| crystal | symmetry | system | observed | functional | remark | result |
|---|---|---|---|---|---|---|
| LaRu2Si2N | I4/mmm | - | - | vdW-DF3-opt1 | - | average DOS within approximately ±0.2 eV of the Fermi level 0.284 states/eV per atom |
| LaNiO3 | Imma | [010]–[001] shear strain: +2.25% | - | r2SCAN-L | - | average DOS within approximately ±0.2 eV of the Fermi level 0.308 states/eV per atom |
| Ti2GeSi2 | Immm | in the Ti2PtSi2 lattice | - | HSEsol | - | average DOS within approximately ±0.2 eV of the Fermi level 0.528 states/eV per atom |
| TiMo2 | Cmmm | in the TiNb2 lattice | - | r2SCAN+SOC | - | average DOS within approximately ±0.2 eV of the Fermi level 1.257 states/eV per atom |
| RhSn | P63/mmc | - | - | BEEF-vdW | - | average DOS within approximately ±0.2 eV of the Fermi level 0.384 states/eV per atom |
| HgCu4 | I4/m | - | - | optB88-vdW | - | average DOS within approximately ±0.2 eV of the Fermi level 0.273 states/eV per atom |
| GeSbTe3 | P21/m | at 1 GPa | - | LAK | doubtful | average DOS within approximately ±0.2 eV of the Fermi level 0.512 states/eV per atom |
| Nb2IrPt5 | I4/mmm | under uniaxial strain of -1% in the [100] direction | - | PBEsol | - | average DOS within approximately ±0.2 eV of the Fermi level 0.952 states/eV per atom; total energy per atom referenced to zero strain 1.664 meV/atom; uniaxial stress (tension positive) -3.595 GPa |
| HfZr2Ru3 | P4/mmm | -4.5% uniaxial strain along [001], other dimensions held | - | r2SCAN+rVV10 | - | average DOS within approximately ±0.2 eV of the Fermi level 0.268 states/eV per atom |
| HfRhPdAg | Pmmm | - | - | PBEsol | - | average DOS within approximately ±0.2 eV of the Fermi level 0.190 states/eV per atom; mean Fermi velocity ⟨vF⟩ 3.735 10⁵ m/s; G_VRH 90.25 GPa; E_Hill 234.5 GPa; νH 0.299; longitudinal wave velocity of the polycrystalline aggregate 4.907 km/s |
| MoGeO2 | R-3m | -2% uniaxial strain along [11-20] | - | rMS-RPBEl | doubtful | average DOS within approximately ±0.2 eV of the Fermi level 0.332 states/eV per atom |
| TiMoRuPt | Pmmm | - | - | HSE12s+SOC | - | average DOS within approximately ±0.2 eV of the Fermi level 0.787 states/eV per atom; mean Fermi velocity ⟨vF⟩ 5.089 10⁵ m/s |
| Co2FeAl | Fm-3m | - | CoFe0.5Al0.5 (Pm-3m): ordered moment 2.68 μB (film, 10 nm, for Fe, 300 K, XMCD sum rules) | HSE06 | - | average DOS within approximately ±0.2 eV of the Fermi level 0.393 states/eV per atom; spin polarization ratio near the Fermi energy -28.87 %; maximum spin magnetic moment on a single atom 3.173 μB |
| ZrVSe3Te | P3m1 | - | - | LDA | - | average DOS within approximately ±0.2 eV of the Fermi level 0.503 states/eV per atom; spin polarization ratio near the Fermi energy 10.19 %; maximum spin magnetic moment on a single atom 0.720 μB |
| SrLa2Al2 | Cmmm | - | - | HSE06 | - | average DOS within approximately ±0.2 eV of the Fermi level 0.904 states/eV per atom |
| BaSrPdAl | R3m | - | - | PBEsol | - | average DOS within approximately ±0.2 eV of the Fermi level 0.945 states/eV per atom; mean Fermi velocity ⟨vF⟩ 3.206 10⁵ m/s; G_VRH 4.08 GPa; E_Hill 11.48 GPa; elastic stiffness constant C11 35.97 GPa; elastic stiffness constant C12 31.41 GPa |